{"formula": "indium bismuthide", "sg": "#129", "xc": "LDA", "remark": "doubtful: the k-mesh, or the interpolation on it, may be too coarse", "mean Fermi velocity ⟨v_F⟩ [10⁵ m/s]": 6.214}
{"formula": "zincblende copper(I) chloride", "sg": "#216", "observed": "band gap 3.35 eV (bulk)", "xc": "HSE", "calculated VBM–CBM gap [eV]": 2.35}
{"formula": "CoNi3Ge2Si2", "sg": "#6", "xc": "SevenNet-l3i5 (machine-learned potential)", "remark": "without LO-TO splitting", "top zone-centre optical mode [1/cm]": 364}
{"formula": "AuCuAl2", "sg": "#164", "xc": "GGA-PBE", "density of states within about 0.2 eV of the Fermi energy [states/eV per atom]": 0.388, "mean Fermi velocity ⟨v_F⟩ [10⁵ m/s]": 9.724}
{"formula": "Er5Pr4Cr10Ge10", "sg": "#71", "xc": "GGA-PBE", "lattice parameter a [Å]": 5.792, "b-axis length [Å]": 13.63, "length of lattice vector c [Å]": 14.42}
{"formula": "B1 zinc oxide", "observed": "bulk modulus 194 GPa (powder, 300 K, high-pressure X-ray diffraction)", "xc": "LAK", "B_0 [GPa]": 190}
{"formula": "epsilon-iron monosilicide", "xc": "GGA-PBEsol", "softest optical mode frequency at q = 0 (negative if unstable) [1/cm]": 211.9}
{"formula": "tetragonal tungsten disilicide", "case": "-2.4% uniaxial strain along [110]", "xc": "LAK", "density of states within about 0.2 eV of the Fermi energy [states/eV per atom]": 0.067}
{"formula": "lead bromide", "sg": "#164", "observed": "PbBr2 (Pnma): volume 30.32 Å³/atom (diffraction)", "xc": "r²SCAN+rVV10", "atomic volume [Å³/atom]": 35.2}
{"formula": "ordered Sn0.5Ge0.5", "sg": "#12", "case": "+0.75% biaxial strain in the (001) plane", "xc": "GGA-PBEsol", "atomic volume [Å³/atom]": 22.8}
{"formula": "Ba3ZrHf2O9", "sg": "#123", "case": "+1% biaxial strain in the (001) plane, other dimensions held", "xc": "GGA-PBEsol", "remark": "without LO-TO splitting", "top zone-centre optical mode [1/cm]": 731}
{"formula": "Al4As3PO16", "sg": "#82", "case": "-1.5% uniaxial strain along [001]", "xc": "GGA-PBE", "average lateral strain [%]": 0.565}
{"formula": "Pb2ZnS2Te", "sg": "#107", "case": "at 4.5 GPa", "xc": "LDA", "density of states within about 0.2 eV of the Fermi energy [states/eV per atom]": 0.209}
{"formula": "Co2Cu", "sg": "#164", "case": "+2% biaxial strain in the (0001) plane, other dimensions held", "xc": "GGA-PBEsol", "calculated VBM–CBM gap [eV]": 0.00}
{"formula": "KNaTaNbO6", "sg": "Pmmm", "xc": "GGA-PBE", "remark": "without LO-TO splitting", "top zone-centre optical mode [1/cm]": 864}
{"formula": "MgGe3Zn2O6", "sg": "#156", "case": "on the lattice of MgSn3Zn2O6", "xc": "rVV10", "avg. NN distance r_NN [Å]": 2.052, "average Ge-site bond length (3 nearest neighbors) [Å]": 2.131}
{"formula": "AlBN2", "sg": "#160", "case": "+0.5% biaxial strain in the (0001) plane", "xc": "PBE0@PBE", "calculated lowest direct bandgap [eV]": 6.029}
{"formula": "AsTeCl", "case": "ultrathin sheet", "xc": "rSCAN", "remark": "doubtful: it includes the strain energy of another functional's geometry", "E_form [eV per atom]": -0.29}
{"formula": "MnCdTe2", "sg": "#160", "case": "no spin", "xc": "GGA-PBEsol", "energy referenced to the solution from a ferromagnetic initial guess [meV per Mn atom]": 1524}
{"formula": "PdCo3", "sg": "#166", "case": "-0.75% biaxial strain in the (0001) plane", "xc": "MEAM (force field)", "ΔE vs. the undeformed cell [meV per atom]": 1.598, "avg. in-plane stress (+ = tension) [GPa]": -2.861}
{"formula": "SnHfSi2O8", "sg": "#44", "case": "-0.8% biaxial strain in the (001) plane", "xc": "r²SCAN", "maximum distance from Hf to its first-shell neighbors [Å]": 2.066, "relative change in the (001) interplanar spacing [%]": 0.449}
{"formula": "ordered WSe1.5Te0.5", "sg": "#156", "case": "-0.5% biaxial strain in the (0001) plane", "xc": "rev-vdW-DF2", "calculated VBM–CBM gap [eV]": 0.84}
{"formula": "La4InSnSi4", "sg": "P4/m", "xc": "GGA-PBE", "calculated VBM–CBM gap [eV]": 0.00}
{"formula": "α-lithium aluminate", "case": "-1% biaxial strain in the (0001) plane", "xc": "GGA-PBE", "softest optical mode frequency at q = 0 (negative if unstable) [1/cm]": 245.0}
{"formula": "YAl2Si2", "sg": "#164", "observed": "a = 4.195, c = 6.581 Å (powder, X-ray diffraction)", "xc": "GGA-PBEsol", "lattice parameter a [Å]": 4.176, "length of lattice vector c [Å]": 6.494, "crystallographic density D_x [g/cm^3]": 3.369, "avg. NN distance r_NN [Å]": 2.581, "shortest Al–neighbor distance in the first coordination shell [Å]": 2.493, "maximum distance from Al to its first-shell neighbors [Å]": 2.518}
{"formula": "HfTaAlC", "sg": "#164", "case": "+1.2% uniaxial strain along [0001]", "xc": "GGA-PBE", "density of states within about 0.2 eV of the Fermi energy [states/eV per atom]": 0.322, "ΔE vs. the undeformed cell [meV per atom]": 1.653, "uniaxial tensile stress (negative in compression) [GPa]": 2.787}
{"formula": "ordered RuGe0.75Si0.25", "sg": "#146", "case": "-1% biaxial strain in the (0001) plane", "xc": "PET-OMat-S+D3(BJ) (machine-learned potential)", "atomic volume [Å³/atom]": 13.6}
{"formula": "GaBSb2", "sg": "P-6m2", "xc": "r²SCAN+rVV10", "remark": "doubtful", "density of states within about 0.2 eV of the Fermi energy [states/eV per atom]": 0.107}
{"formula": "NiW", "sg": "P4/mmm", "case": "on the lattice of NiFe", "xc": "GGA-PBEsol", "B_0 [GPa]": 598}
{"formula": "Li6AsO5Cl", "sg": "#216", "case": "+0.75% biaxial strain in the (001) plane", "xc": "HSE06@PBE", "calculated lowest direct bandgap [eV]": 5.621}
{"formula": "Sn5ZnO6", "sg": "#25", "case": "+1% uniaxial strain along [010]", "xc": "GLLB-SC", "calculated VBM–CBM gap [eV]": 0.65}
{"formula": "MgSn3O4", "sg": "#99", "case": "at 4 GPa", "xc": "PBE+D3(BJ)", "atomic volume [Å³/atom]": 15.5}